Calculated properties

formula, space group, functional, volume [Å³ per atom], experimental value
Hf2CuGe4, Cmcm, r2SCAN, 16.8, volume 16.57 Å³/atom (diffraction)